Computed values

[r2SCAN meta-GGA] Pd2B in Pnnm: lattice constant a = 4.697 Å, b lattice parameter = 5.152 Å, c = 3.146 Å, mass per unit volume = 9.758 g/cc, average nearest-neighbor distance = 2.110 Å, average bond length from Pd to its 3 closest atoms = 2.119 Å; vs expt.: a = 4.692, b = 5.127, c = 3.11 Å (diffraction, on the paper's own axes), density 9.93 g/cm³ (orthorhombic, theoretical density from lattice)
[r2SCAN meta-GGA] phi-AgIn2 in I4/mcm: lattice constant a = 6.857 Å, c = 5.741 Å, mass per unit volume = 8.305 g/cc, average nearest-neighbor distance = 2.933 Å, average bond length from Ag to its 10 closest atoms = 2.945 Å; vs expt.: a = 6.87, c = 5.6 Å (γ, CuAl2 type (C16))